Computed values

Calculations on Pd2CuSn (Pmma, #51) with r²SCAN yield a bulk modulus of 154 GPa.
Calculations on Be8MnAl7Si8N24 (P1) with r²SCAN yield a bulk modulus of 209 GPa.
Calculations on hexagonal NbB2 with r²SCAN yield a bulk modulus of 296 GPa.
With r2SCAN+rVV10, we obtain for Li2C2O4 (P21/c, #14) a bulk modulus of 51 GPa.
Calculations on LaHfSbO6 (P312, #149) with r2SCAN+rVV10 yield a bulk modulus of 142 GPa.
Calculations on Zr2CuSb3 (P-4m2) with r2SCAN+rVV10 yield a bulk modulus of 101 GPa.
With r²SCAN, we obtain for La12HfNi23Rh36 (P-6m2, #187) a bulk modulus of 173 GPa.
Calculations on Sc2TiO5 (Pnma) with r²SCAN yield a bulk modulus of 156 GPa.
With GGA-PBEsol, we obtain for Mo3Te4 (R-3, #148) a bulk modulus of 43 GPa.
With r2SCAN+U, we obtain for Sr8Cu7CdF32 (Immm, #71) a bulk modulus of 73 GPa.
Calculations on La2Ni (C2/m) with r²SCAN yield a bulk modulus of 33 GPa.
With r²SCAN, we obtain for AlGeSe (R-3m, #166) a bulk modulus of 27 GPa.
With r²SCAN, we obtain for TmAu4 (I4/m, #87) a bulk modulus of 134 GPa.
Calculations on tetragonal BaCN2 with r²SCAN yield a bulk modulus of 63 GPa. In experiments on BaCN2 (I4/mcm), the bulk modulus is 69 GPa (tetragonal, powder, 300 K, high-pressure synchrotron X-ray diffraction in diamond anvil cell).
With r²SCAN, we obtain for Sc5MgCo4 (P4/mmm, #123) a bulk modulus of 79 GPa.
Calculations on Hf4TaN4 (I4/m, #87) with DFT-LDA yield a bulk modulus of 279 GPa.
Calculations on Fe5Cr(PO4)6 (P1) with r2SCAN+U yield a bulk modulus of 116 GPa.
With r²SCAN, we obtain for GdAsTe (Pnma, #62) a bulk modulus of 67 GPa.
With GGA-PBEsol, we obtain for YZrGa (I4/mmm, #139) a bulk modulus of 81 GPa.
With r2SCAN+rVV10, we obtain for Ba2SnSb3 (Pm, #6) a bulk modulus of 31 GPa.
With r²SCAN, we obtain for HfAgGa (P-6m2, #187) a bulk modulus of 129 GPa.
With r²SCAN, we obtain for BaRhIn2 (Cmcm, #63) a bulk modulus of 47 GPa.
Calculations on Y4MgS2 (Cmcm) with r2SCAN+rVV10 yield a bulk modulus of 66 GPa.
Calculations on orthorhombic GdInO3 with r²SCAN yield a bulk modulus of 165 GPa.
With r2SCAN+rVV10, we obtain for Mg5TeSe4 (I-4m2, #119) a bulk modulus of 48 GPa.
Calculations on ScCu (Pnma) with r²SCAN yield a bulk modulus of 90 GPa.
With r2SCAN+D4, we obtain for Gd2SeBr2 (R-3m) a bulk modulus of 26 GPa.
With r²SCAN, we obtain for TlAl7Te16O44 (P1, #1) a bulk modulus of 59 GPa.
With r²SCAN, we obtain for Er6Ag2In (Immm, #71) a bulk modulus of 59 GPa.
With GGA-PBEsol, we obtain for Ca3Ni8In4 (P63mc) a bulk modulus of 94 GPa.
Calculations on half-Heusler LiInSn (F-43m) with r²SCAN yield a bulk modulus of 40 GPa.
Calculations on Mo16Ni31Ru (Fmm2, #42) with r²SCAN yield a bulk modulus of 258 GPa.